Ni2AuCuIn8 (P422, No. 89) was studied in PBEsol, where its formation energy equals -0.13 eV per atom. Within PBEsol, NaLiHgTe2 (I-4m2, No. 119) is found to have a lowest optical phonon at the zone centre (negative if imaginary) of 31.51 cm⁻¹. Mg3CuN (Pm-3m, No. 221) was studied in LDA, where its bulk modulus equals 88 GPa. Within SevenNet-l3i5 (machine-learned potential), Zr5S4 (I4/m, No. 87) (ε_biax = +1.5% in the (001) plane, all other strains zero) is found to have an energy relative to the unstrained cell of 6.670 meV/atom and a mean in-plane stress, positive in tension of 3.231 GPa. Within r²SCAN, cubic InN is found to have a formation energy of -0.08 eV per atom. Experiment gives InN (wurtzite, P63mc) a formation enthalpy of -4.6 kcal/mol (298 K). Within r²SCAN, hexagonal Ni2In is found to have a lattice constant a of 4.263 Å, a lattice constant c of 5.186 Å, a density of 9.449 g/cm³ and a mean distance to the nearest neighbour of 2.505 Å. Experiment gives it a = 4.2 Å (NiAs type). TiSn2S6 (P-31m, No. 162) was studied in HLE17, where its theoretical smallest direct gap equals 0.560 eV. BaAgBi (P63/mmc) was studied in PBEsol, where its bulk modulus equals 40 GPa. Ni3Au4 (I4/mmm, No. 139) ([100] axis strained uniaxially by +2.4%) was studied in PBEsol (remark: doubtful), where its longest distance from Au to its first shell of neighbours equals 2.915 Å. NiAu5In2 (Pmm2) was studied in r²SCAN, where its volume equals 17.5 Å³ per atom. Within PBEsol, Mg2SnSiN4 (Aem2) is found to have a volume of 12.3 Å³ per atom. Within LDA, Au6InSb (Pmm2) (-3% uniaxial strain along [100]) (remark: doubtful: the k-mesh, or the interpolation on it, may be too coarse) is found to have a density of states within about 0.2 eV of the Fermi level of 0.327 states/eV per atom. V6MnCo (Amm2, No. 38) was studied in PBEsol, where its density of states within about 0.4 eV of the Fermi level equals 0.899 states/eV per atom and its energy relative to the P4/mmm order equals 4.161 meV/atom. MoF3 (Pm-3m) was studied in r²SCAN+SOC, where its largest spin moment on one atom equals 2.592 μB and its largest orbital moment on one atom, in size equals 0.076 μB. As measured, MoF3 (distorted ReO3 type, R-3c) has an ordered moment of 3 μB (for Mo). AlSiO3 (P-31m, No. 162) (ε_biax = +1.5% in the (0001) plane, all other strains zero) was studied in QSGW, where its theoretical band gap equals 8.93 eV. V2OH2F2 (C2/c, No. 15) (sheared by +2.4% between the [010] and [001] axes) was studied in r²SCAN (remark: doubtful), where its mean electron effective mass equals 4.65 electron masses. Within r²SCAN, Ba3SrGe2O8 (Amm2) is found to have a theoretical band gap of 3.13 eV. Within PBEsol+SOC, Fe4IrCoSi2 (P-4m2, No. 115) is found to have a net magnetic moment of 1.21 μB per atom. Within DD-r²SCANH, CsCaSbCl6 (P312) (-0.5% biaxial strain in the (0001) plane) is found to have a theoretical smallest direct gap of 6.015 eV and a median energy of the optical transitions of 10.81 eV. Within r²SCAN, IrNi2Cu2Al5 (P4mm, No. 99) is found to have a density of 7.567 g/cm³, a mean distance to the nearest neighbour of 2.515 Å, a lattice constant a of 2.941 Å, a lattice constant c of 14.50 Å and a mean distance from the Ir site to its 8 nearest neighbours of 2.582 Å. Within HSE06+D3, C6H4BBrO2 (C2/c, No. 15) (-2.25% equibiaxial strain in (001)) (remark: doubtful) is found to have a hole mass (harmonic mean over directions) of 2.932 m_e. BaInSiF (P4/nmm, No. 129) was studied in rSCAN (remark: doubtful: it includes the strain energy of another functional's geometry), where its formation energy equals -1.70 eV per atom. CoIn2PbO6 (R3, No. 146) was studied in r²SCAN, where its density of states within about 0.2 eV of the Fermi level equals 0.277 states/eV per atom, its spin polarisation near the Fermi level equals -95.98 % and its largest spin moment on one atom equals 2.710 μB. SnAu2InBi (P3m1, No. 156) was studied in r²SCAN+rVV10, where its theoretical band gap equals 0.00 eV. MgGa2S4 (R3m, No. 160) was studied in optB88-vdW, where its volume equals 20.3 Å³ per atom. Experimentally, MgGa2S4 (C2/c) has a volume of 20.81 Å³/atom (diffraction). Within PBEsol, NiAs-type AlP (P6_3/mmc, No. 194) is found to have a volume of 15.9 Å³ per atom. Within HSE06, PbZnS2 (I-42d) is found to have a theoretical band gap of 1.95 eV. Within PBEsol, LiSc4Co2 (R-3m) (remark: without LO-TO splitting) is found to have a highest zone-center phonon frequency of 428 cm⁻¹. Mn2SeTe (P3m1, No. 156) (constrained to the Cd2SeTe lattice) was studied in HISS, where its bulk modulus equals 36 GPa. Within HSE06, IrRhPb4 (P4/mmm, No. 123) (remark: doubtful: it includes the strain energy of another functional's geometry) is found to have a formation energy of -0.06 eV per atom. Within GAM, LaMoN3 (P2_1/m, No. 11) (remark: doubtful) is found to have a hole mass (harmonic mean over directions) of 1.644 m_e. CaCdPH (P6_3mc, No. 186) (+2% equibiaxial strain in (0001)) was studied in r²SCAN, where its mean electron effective mass equals 0.48 electron masses.